First-principles data

Within CHGNet 0.3.0 (machine-learned potential), MgTe (magnesium telluride) in F-43m is found to have a bulk modulus B_0 of 57 GPa. SrCaO2 in R-3m was studied in PBE, where its bulk modulus B_0 equals 91 GPa. W2MoSi6 (tungsten molybdenum silicide) in C222 was studied in MACE-MPA-0 (machine-learned potential), where its bulk modulus B_0 equals 303 GPa. Experimentally, PbCsCl3 (Pm-3m) has a bulk modulus of 20.5 GPa (cubic perovskite, single crystal, 323 K, adiabatic, Hill average from single-crystal elastic constants, ultrasonic pulse). cubic PbCsCl3 was studied in PBEsol, where its bulk modulus B_0 equals 25 GPa. Pb2SSe in R-3m was studied in PET-MAD-S 1.6 (machine-learned potential), where its bulk modulus B_0 equals 52 GPa. When Ba2YTaO6 (Fm-3m) is measured, the bulk modulus is 157 GPa (powder, synchrotron X-ray diffraction in a diamond anvil cell). Ba2YTaO6 (barium yttrium tantalum oxide) in P4/mmm was studied in MACE-MPA-0+D3(BJ) (machine-learned potential), where its bulk modulus B_0 equals 137 GPa. Within PBEsol, CdSnSSe in R3m is found to have a bulk modulus B_0 of 66 GPa. Within MACE-MPA-0 (machine-learned potential), La2ZrTiO7 (lanthanum zirconium titanium oxide) in Cmc2_1 is found to have a bulk modulus B_0 of 116 GPa. Experiment gives HfN (rock salt, Fm-3m) a bulk modulus of 306 GPa (from single-crystal elastic constants). HfN (hafnium nitride) in P6_3/mmc was studied in PBE, where its bulk modulus B_0 equals 254 GPa. Within MEAM (force field), PdNi6 in R-3 is found to have a bulk modulus B_0 of 188 GPa. TaPt7Si8 (tantalum platinum silicide) in Pm was studied in MACE-MPA-0 (machine-learned potential), where its bulk modulus B_0 equals 190 GPa. Pb3Si in P-4m2 was studied in r2SCAN, where its bulk modulus B_0 equals 36 GPa. IrNi3Ge4 (iridium nickel germanide) in P2_1/m was studied in MACE-MPA-0 (machine-learned potential), where its bulk modulus B_0 equals 131 GPa. Within PET-MAD-S 1.6 (machine-learned potential), Hf5SiN8 in R-3m is found to have a bulk modulus B_0 of 216 GPa. W2MoN3 (tungsten molybdenum nitride) in R3 was studied in PET-MAD-S 1.6 (machine-learned potential), where its bulk modulus B_0 equals 251 GPa. Experiment gives CuCl (zincblende, F-43m) a bulk modulus of 39.33 GPa (single crystal, adiabatic, ultrasonic pulse). rock-salt CuCl was studied in PBEsol+D3(BJ), where its bulk modulus B_0 equals 82 GPa. CdZn3S4 (cadmium zinc sulfide) in P3m1 was studied in WC, where its bulk modulus B_0 equals 83 GPa. luzonite-type GaIn3As4 in P-43m was studied in PBEsol, where its bulk modulus B_0 equals 58 GPa. Hf4S7Se in R3m was studied in MACE-MPA-0 (machine-learned potential), where its bulk modulus B_0 equals 41 GPa. Ga3As2Bi in I-4m2 (on the lattice of Ga3P2Bi) was studied in PET-OMAD-S (machine-learned potential), where its bulk modulus B_0 equals 79 GPa. In experiments on SnTe (cubic, Fm-3m), the bulk modulus is 45.7 GPa (single crystal, 80 K, from single-crystal elastic constants). SnTe (tin telluride) in Pnma was studied in LDA, where its bulk modulus B_0 equals 31 GPa. Experiment gives BP (diamond-like, F-43m) a bulk modulus of 174 GPa. wurtzite BP in P63mc was studied in GFN1-xTB (tight binding), where its bulk modulus B_0 equals 163 GPa. WMoO4 (tungsten molybdenum oxide) in P-6m2 was studied in PBE+D3(BJ), where its bulk modulus B_0 equals 106 GPa. Within LDA, K2AgI3 (potassium silver iodide) in P-3m1 is found to have a bulk modulus B_0 of 25 GPa. Within PET-OMat-S (machine-learned potential), CoNi3GeSi3 in Pm is found to have a bulk modulus B_0 of 164 GPa. TiMnO4 (titanium manganese oxide) in Cmmm was studied in PBE, where its bulk modulus B_0 equals 221 GPa. When Se (P3121) is measured, the bulk modulus is 8.3 GPa (298 K). Within PBE+D3(BJ), Se in Pbam is found to have a bulk modulus B_0 of 56 GPa. Within MACE-MPA-0+D3(BJ) (machine-learned potential), LaYTa2O8 in C2 is found to have a bulk modulus B_0 of 148 GPa. Zr5HfN6 (zirconium hafnium nitride) in Pmmm was studied in PET-OMat-S (machine-learned potential), where its bulk modulus B_0 equals 239 GPa. Within PBE, In2GaAlSe6 (indium gallium aluminum selenide) in P-6m2 is found to have a bulk modulus B_0 of 57 GPa. Within EAM (force field), NiAgCo2 intermetallic in P4mm is found to have a bulk modulus B_0 of 138 GPa. CdHgZnSe3 (cadmium mercury zinc selenide) in Cm was studied in Stillinger-Weber (force field), where its bulk modulus B_0 equals 56 GPa.